First-principles data

Q: What does DD-RSH-CAM with spin-orbit coupling give for Mg₂ZnP₂ [#156]?
A: The computed bandgap energy is 1.74 eV.

Task: estimate the HSE06+D3 result for Hg3(AsO4)I [P21].
Answer: computed bandgap energy 2.30 eV

Q: What does DD-RSH-CAM with spin-orbit coupling give for AcTaO₄ [#88]?
A: The computed bandgap energy is 7.86 eV.

Task: estimate the DFT-PBE result for Cu₂AlBS₄ [#82].
Answer: computed bandgap energy 1.93 eV

Task: estimate the DFT-HSE06 result for NiPS [#4].
Answer: computed bandgap energy 1.65 eV

Task: estimate the DFT-HSE06 result for CaBiO₂Br [#107].
Answer: computed bandgap energy 3.25 eV

Q: What does r2SCAN+U give for Cs₃Co₂F₁₀ [#6]?
A: The computed bandgap energy is 1.48 eV.

Task: estimate the r2SCAN+rVV10 result for CsCdAuS₂ [#67].
Answer: computed bandgap energy 2.53 eV
As measured, CsCdAuS2 (phase not stated) has a band gap of 3.0 eV.

Q: What does DFT-PBE give for MnO₂ [#164]?
A: The computed bandgap energy is 0.64 eV.
Experiment gives MnO2 (P42/mnm) a band gap of 0.26 eV (powder).

Task: estimate the DFT-HSE06 result for K3Sb2Te3 [R3].
Answer: computed bandgap energy 2.03 eV

Q: What does DFT-r2SCAN give for Li₃U₄O₁₂ [#146]?
A: The computed bandgap energy is 0.39 eV.

Task: estimate the DFT-r2SCAN result for CsOsF6 [R-3].
Answer: computed bandgap energy 2.28 eV

Q: What does DFT-r2SCAN give for rhombohedral CoZrF6 [R-3]?
A: The computed bandgap energy is 1.83 eV.

Task: estimate the DFT-HSE06 result for Ag5Hg2Cl9 [C2/m].
Answer: computed bandgap energy 1.64 eV

Task: estimate the DFT-PBE result for Ba₃Gd₂Lu₂O₉ [#146].
Answer: computed bandgap energy 2.85 eV

Q: What does DFT-HSE06 give for K5Na3O4 [P-42m]?
A: The computed bandgap energy is 3.18 eV.

Q: What does DFT-r2SCAN give for ReCoSi [#74]?
A: The computed bandgap energy is 0.00 eV.

Task: estimate the DFT-HSE06 result for AgInTe₂ [#33].
Answer: computed bandgap energy 1.07 eV
As measured, AgInTe2 (I-42d) has a band gap of 1.0 eV.

Q: What does DFT-HSE06 give for AcFeO₃ [#74]?
A: The computed bandgap energy is 3.69 eV.

Task: estimate the DFT-r2SCAN result for Lu₃PtAu₂In₃ [#189].
Answer: computed bandgap energy 0.00 eV

Task: estimate the DFT-HSE06 result for BaMgH₄ [#63].
Answer: computed bandgap energy 3.28 eV

Task: estimate the an optimally tuned hybrid with spin-orbit coupling result for BaMgAsF [#129].
Answer: computed bandgap energy 2.55 eV

Q: What does r2SCAN+U give for KMnCl₃ [#127]?
A: The computed bandgap energy is 4.61 eV.

Q: What does DFT-HSE06 give for TlCaI₃ [#161]?
A: The computed bandgap energy is 4.39 eV.

Task: estimate the DFT-HSE06 result for Na₂ZnS₂ [#115].
Answer: computed bandgap energy 2.86 eV

Q: What does DFT-PBEsol give for BiHfTaO₆ [#33]?
A: The computed bandgap energy is 3.50 eV.

Task: estimate the DFT-HSE06 result for RhSeI [#216].
Answer: computed bandgap energy 1.78 eV

Q: What does an optimally tuned hybrid with spin-orbit coupling give for Hg₂SiO₄ [#88]?
A: The computed bandgap energy is 5.41 eV.

Task: estimate the r2SCANh result for ThSn2O6 [P-31m].
Answer: computed bandgap energy 4.94 eV

Q: What does DFT-r2SCAN give for MnCoAs [Pnma]?
A: The computed bandgap energy is 0.00 eV.

Q: What does DFT-HSE06 give for TlPaF₆ [#84]?
A: The computed bandgap energy is 4.42 eV.

Q: What does r2SCAN+rVV10 give for orthorhombic Sr₂Si?
A: The computed bandgap energy is 0.60 eV.